Calculated properties

wurtzite ZnO (P63mc) (+1.8% shear strain between [1-100] and [0001]) was studied in PBE0@PBE, where its calculated band gap equals 3.16 eV. Experiment gives unstrained ZnO (wurtzite, P63mc) a band gap of 3.2 eV. SnReS4 (P-6m2) was studied in vdW-DF-C09, where its density of states within about 0.2 eV of the Fermi level equals 0.393 states/eV per atom, its shear modulus (Hill average) equals 24.19 GPa, its Young's modulus (Hill average) equals 64.23 GPa, its elastic constant C11 equals 156.3 GPa, its elastic constant C12 equals 100.4 GPa and its elastic constant C13 equals 17.33 GPa. Within DFT (LDA), NaLaRu2O6 (P4/mmm) (remark: doubtful: it includes the strain energy of another functional's geometry) is found to have an energy of formation of -2.04 eV/atom. Within MACE-MPA-0+D3(BJ) (machine-learned potential), Ge3Si3N8 (R3) (-3% biaxial strain in the (0001) plane) is found to have an energy relative to the unstrained cell of 30.02 meV/atom and a mean in-plane stress, positive in tension of -15.57 GPa. Within SevenNet-l3i5 (machine-learned potential), TiIrO3 (R3c) is found to have an elastic constant C11 of 229.1 GPa, an elastic constant C12 of 315.2 GPa, an elastic constant C13 of 251.3 GPa, an elastic constant C33 of 364.0 GPa and an elastic constant C44 of -24.89 GPa. Within DFT (PBEsol), PbVCSn (P3m1) is found to have a volume of 20.1 Å³/atom. CrN (chromium nitride) (I4/mmm) was studied in SevenNet-l3i5 (machine-learned potential), where its volume equals 9.0 Å³/atom. When CrN (Fm-3m) is measured, the volume is 8.92 Å³/atom (diffraction). Within DFT (PBE), InGa2AlP4 (Cm) ((010) in-plane biaxial strain of -2%) is found to have a volume of 21.5 Å³/atom. Within PET-MAD-S 1.6 (machine-learned potential), ScB5N6 (P3m1) (remark: doubtful: it includes the strain energy of another functional's geometry) is found to have an energy of formation of -0.83 eV/atom. Within HSE06@PBE, a 2D sheet of Tl3Ga3Se4Te2 is found to have a calculated smallest direct gap of 1.339 eV. Within DFT (PBE), PdAuAl4 (R-3m) (under an applied pressure of 7.5 GPa) is found to have a change in volume of -5.913 %. gallium-II (I-43d) was studied in DFT (PBEsol), where its density of states within about 0.2 eV of the Fermi level equals 0.396 states/eV per atom. Within GW (G0W0@PBE), cubic perovskite barium stannate is found to have a calculated smallest direct gap of 2.483 eV. As measured, it has a smallest direct gap of 3.57 eV (cubic perovskite, single crystal, 300 K, STEM-EELS). PbCuS2 (P4/mmm) was studied in MACE-MPA-0 (machine-learned potential) (remark: without LO-TO splitting), where its top optical phonon equals 259 cm-1. Within MACE-MPA-0 (machine-learned potential), Ir2Si (P6_3/mmc) is found to have a volume of 13.8 Å³/atom. In3AlPSb3 (R3m) was studied in PBE+D4, where its volume equals 24.8 Å³/atom. A 2D sheet of HfS2 (hafnium disulfide) was studied in DFT (r2SCAN), where its mean electron mass equals 0.46 m_e. NbC (niobium carbide) (P6_3mc) was studied in PET-OMat-S (machine-learned potential), where its volume equals 13.2 Å³/atom. In experiments on NbC (Fm-3m), the volume is 11.16 Å³/atom (diffraction). Within DFT (PBE), Tb2Cr15Ir2 (R-3m) is found to have a lattice constant a of 8.523 Å and a lattice constant c of 12.53 Å. Within LAK, Ru2Rh (C2/c) (under uniaxial strain of +2.4% in the [001] direction) is found to have a density of states within about 0.2 eV of the Fermi level of 0.856 states/eV per atom. Within DFT (PBEsol), NbSn3O8 (R-3m) (under an applied pressure of 2.5 GPa) is found to have a volume of 10.8 Å³/atom. Within DFT (LDA), Al (I4/mmm) is found to have a calculated band gap of 0.00 eV. As measured, Al (Fm-3m) has a band gap of 0 eV (a metal, no gap). Within DFT (LDA), zinc blende niobium nitride (F-43m) is found to have a volume of 13.0 Å³/atom. Experiment gives NbN (Fm-3m) a volume of 10.50 Å³/atom (diffraction). Within DFT (PBEsol), Ba3WO6 (R-3) is found to have a volume of 18.1 Å³/atom. Within LAK, CdHgSSe (R3m) (+2.4% uniaxial strain along [0001]) is found to have a volume of 29.3 Å³/atom. Within PBE+D3(BJ), BiSbTe3 (R3m) (under biaxial strain of -2.25% in the (0001) plane, other dimensions fixed) is found to have a mean distance to the nearest neighbour of 3.032 Å, a shortest distance from Bi to its first shell of neighbours of 3.038 Å and a longest distance from Bi to its first shell of neighbours of 3.198 Å. Within DFT (PBEsol), LiCl (P63mc) (-2.4% biaxial strain in the (0001) plane) is found to have a strain normal to the (0001) plane of 2.527 %. 3R-molybdenum ditelluride (R3m) was studied in rVV10, where its lattice constant a equals 3.610 Å, its lattice constant c equals 21.35 Å, its density equals 7.259 g/cm³ and its mean distance to the nearest neighbour equals 2.770 Å. Experimentally, MoTe2 (hexagonal, P63/mmc) has a density of 7.7 g/cm³ (298 K). Within DFT (PBEsol), NaAuRe2O8 (I-4) is found to have a lattice constant a of 5.398 Å, a lattice constant c of 11.28 Å, a density of 7.281 g/cm³ and a mean distance to the nearest neighbour of 1.860 Å. PbSnSSe (Pm) was studied in GW (G0W0@PBE), where its calculated smallest direct gap equals 1.066 eV. Within r²SCAN+SOC, ordered SnSe0.4Te0.6 (R-3m) (remark: doubtful: it includes the strain energy of another functional's geometry) is found to have an energy of formation of -0.31 eV/atom. GeSn5O6 (Cm) was studied in DFT (PBE), where its mean distance from the Ge site to its 4 nearest neighbours equals 2.109 Å.